{"compound": "tetragonal RuCoAl2", "space_group": "P4/mmm, tetragonal", "method": "GGA-PBE", "elastic-constant Debye temperature TD [K]": 558.4}
{"compound": "B2 PdCu", "system": "under biaxial strain of -2.4% in the (001) plane", "method": "GGA-PBE", "average volume per atom [Å³ per atom]": 14, "measured": "unstrained PdCu (Pm-3m): volume = 13.34 Å³/atom (diffraction)"}
{"compound": "cubic cobalt monoaluminide", "space_group": "Pm-3m, cubic", "system": "lattice parameters set to RuAl values", "method": "GGA-PBEsol", "net spin moment [μB/atom]": 0.0}
{"compound": "tetragonal TaRuAl2", "space_group": "I-4m2, tetragonal", "method": "r²SCAN", "computed E_gap [eV]": 0.0}
{"compound": "La4P3Te", "space_group": "Pm-3m", "method": "optB88-vdW", "N(E) within ~0.4 eV of EF [states/eV per atom]": 0.236, "energy of mixing ΔE_mix (reference states: LaTe and LaP, both in space group Fm-3m) [meV/atom]": 33.80}
{"compound": "cubic ordered Sc0.25Al0.75N", "space_group": "Pm-3m, cubic", "method": "GGA-PBEsol", "polycrystalline transverse sound velocity [km/s]": 6.877, "elastic-constant Debye temperature TD [K]": 1078}
{"compound": "rhombohedral ScGaPAs", "space_group": "R3m, rhombohedral", "method": "GGA-PBEsol", "remark": "doubtful", "ε(0)": 15}
{"compound": "tetragonal ordered Al0.25In0.75", "space_group": "I4/mmm, tetragonal", "method": "rSCAN", "average volume per atom [Å³ per atom]": 24}